Simulation summary

* CaF2 [Pnma], neutral Ca vacancy, 24-atom cell: PBEsol average outward relaxation of the first-neighbor shell around the defect 0.140 Å, largest atomic shift in the host crystal 0.407 Å
* tetragonal HfSnSi2O8 [I-4m2, #119], point defect Sn_Si[0] (site 2 of 2), 36-atom supercell, referenced to the pure elements: MACE-MPA-0+D3(BJ) (machine-learned potential) ΔEf 5.87 eV
* AgCuAl2 [Imm2], (100) surface, 5.8 Å film: PW91 electron work function 3.87 eV
* tetragonal Pb2F2ClBr [P4mm, #99], point defect S_Cl, 1 out of 4: HSE06 computed width of the largest electronic gap close to EF 1.913 eV, computed occupied-unoccupied gap 1.857 eV, net spin magnetization integrated over the cell 1 μ_B, largest local spin magnetic moment μ_spin 0.529 μ_B
* zinc(II) sulfide (ZnS), (10-10) surface slab, roughly 10 Å in thickness, outermost S sites occupied by Te: HSE06 computed minimum direct band gap 1.772 eV
* cubic palladium (Pd) [Fm-3m, #225], (111) face, 9.1 Å thick: r2SCAN electronic DOS in a window of about ±0.2 eV centered on the Fermi energy 2.159 states/eV per atom
* rhombohedral BiRuO3 [R3c, #161], (11-20) face, 8.7 Å thick: r2SCAN electron work function 4.70 eV
* rhombohedral GdInN2 [R-3m, #166]: HSE06+D3(BJ) largest local spin magnetic moment μ_spin 6.852 μ_B
* chalcopyrite Ga2PAs [I-42d, #122], (110) face, 13.7 Å thick: PBEsol average distance from each atom to its closest neighbor 2.367 Å, z_max − z_min of the slab's atomic positions 12.29 Å, separation of the closest pair of atoms 2.317 Å
* trigonal Sn2GeSe6 [P-31m, #162]: HSE06@PBE computed Eg 0.71 eV
* rock-salt TiN [Fm-3m], (001) surface, 6.4 Å film: LDA (VWN) electronic DOS in a window of about ±0.2 eV centered on the Fermi energy 0.404 states/eV per atom
* triclinic In12P6As3Bi2Sb [P1, #1]: PET-OMat-S (machine-learned potential) cell volume per atom 30.1 A^3/atom
* Ga2AlP2Sb [P3m1]: PW91 (remark: doubtful: it includes the strain energy of another functional's geometry) heat of formation -0.29 eV/atom
* rhombohedral silicon carbide (SiC) [R-3m, #166], (11-20) face, 9.3 Å thick: LDA (remark: doubtful: it includes the strain energy of another functional's geometry) surface energy σ 2.70 J m-2; vs measured: SiC (phase not stated): mean surface energy = 2.8 J/m² (ceramic)
* monoclinic Ba4Si5Ge3 [C2, #5]: PET-OMat-S (machine-learned potential) bulk modulus B0 40 GPa
* rock-salt niobium(IV) carbide: PET-OMat-S (machine-learned potential) cell volume per atom 11.4 A^3/atom; vs measured: volume = 11.16 Å³/atom (diffraction)
* tetragonal CdZnTe2 [P-4m2, #115], point defect Ga_Cd, 1 out of 8: HSE06 net spin magnetization integrated over the cell 0.999 μ_B, largest local spin magnetic moment μ_spin 0.132 μ_B
* rhombohedral GaAlAsSb [R3m, #160], point defect As_Ga[0], +0.8% biaxial strain in the (0001) plane of the ordered structure, 28-atom supercell: LDA largest local spin magnetic moment μ_spin 0.000 μ_B
* cubic ZrPtSi [F-43m, #216], (110) face, 10.7 Å thick: HSE06@PBE (remark: doubtful: the step to a band edge, which was taken from another method's bands, may not hold here) EA 3.56 eV
* Co3Ni4Cu3 [P3m1], Pd substituting for Ni (site 3 of 4), 25% Pd: AM05 electronic DOS in a window of about ±0.4 eV centered on the Fermi energy 0.946 states/eV per atom, degree of spin polarisation around EF -46.42 %, net spin magnetization integrated over the cell 6.551 μ_B, largest local spin magnetic moment μ_spin 1.755 μ_B
* alpha-cesium tin triiodide [Pm-3m, #221]: PET-OMat-S (machine-learned potential) heat of formation -1.08 eV/atom
* FeSn2 [I4/mcm], (101) surface, 8.1 Å film: r2SCAN (remark: not the ground state) magnetic moment per atom 0.76 μB/atom
* tetragonal NaLiCl2 [P4/mmm, #123], (110) face, 8.1 Å thick: r2SCAN EA 0.88 eV
* InGa2As3 [P3m1], (11-20) surface, 6.2 Å film: optB88-vdW (remark: doubtful: it includes the strain energy of another functional's geometry) surface energy σ 0.67 J m-2
* SnGe3 [R3m], (11-20) surface, 6.3 Å film, hydrogen-capped: PBE ionization potential (IP) 4.60 eV
* monoclinic InAl3O6 [Cm, #8], point defect N_O (site 4 of 6), 8.33% N doping: PBEsol net spin magnetization integrated over the cell 1 μ_B, largest local spin magnetic moment μ_spin 0.400 μ_B
* tetragonal potassium hexafluoroniobate (KNbF6) [P4_2/mcm, #132], point defect Mo_Nb, 1 out of 4: PBE net spin magnetization integrated over the cell 1 μ_B, largest local spin magnetic moment μ_spin 0.822 μ_B
* monoclinic NbMoSe4 [Cm, #8], point defect Se_Mo[0], simulation box of 36 atoms: GFN1-xTB (tight binding) electronic DOS in a window of about ±0.4 eV centered on the Fermi energy 0.652 states/eV per atom
* orthorhombic In2AlPAs2 [Imm2, #44], (010) face, 12.5 Å thick: HSE06@PBE ionization potential (IP) 5.28 eV
* orthorhombic Sn2SiGeO8 [Pmmm, #47]: PBEsol (remark: doubtful: the cell and its end members may not have kept one structure) energy relative to the composition-weighted average of SnGeO4 and SnSiO4 in their Pmmm forms -2.715 meV atom⁻¹
* orthorhombic TiNbSi4 [F222, #22]: PBE cell volume per atom 14.5 A^3/atom
* monoclinic Zn3Cd5S4Se2Te2 [Cm, #8]: r2SCAN cell volume per atom 26.2 A^3/atom